Crystal, Space group, Case, Functional, Remark, Result, measured
AgTi, P4/nmm, -, DFT-PBEsol, -, formation enthalpy -0.08 eV/atom, "formation enthalpy -0.01658 eV/atom (powder, direct synthesis calorimetry)"
CoTe₂, P3̄m1, -, DFT (LDA), -, DOS within ~0.2 eV of EF 0.557 states/eV per atom; ⟨vF⟩ 5.190 10⁵ m/s, -
PtS, P42/mmc, +1% biaxial strain in the (001) plane, DFT-PBEsol, -, V/N 18.5 Å3/atom, unstrained PtS (P42/mmc): volume 18.36 Å³/atom (diffraction)
CuAu-ordered In₀.₅Ga₀.₅Sb, -, "+1% biaxial strain parallel to (001), zero out-of-plane strain", PBE+D3(BJ), without LO-TO splitting, highest optical phonon frequency at Γ 193 cm^-1, -
fluorite-type CoSi2, Fm-3m, -, GFN1-xTB (tight binding), without LO-TO splitting, highest optical phonon frequency at Γ 337 cm^-1, -
ordered W₀.₇₅Mo₀.₂₅Te₂, P6̄m2, uniaxially strained by -2.4% along [112̄0], HSE06@PBE, -, calculated direct band gap 1.527 eV, -
CdO, P4₂/mnm, -, PET-OMat-S (machine-learned potential), -, V/N 17.9 Å3/atom, CdO (Fm-3m): volume 12.94 Å³/atom (diffraction)
CuI, P3m1, +2% biaxial strain in the (0001) plane, PBE+D3(BJ), -, hole conductivity effective mass (directional harmonic mean) 0.667 m_0; elastic strain energy 4.763 meV atom⁻¹; average in-plane stress (tensile positive) 1.456 GPa, "unstrained CuI (F-43m): hole mass 1.4 m_e (from emission band temperature shift, exciton-electron collision emission)"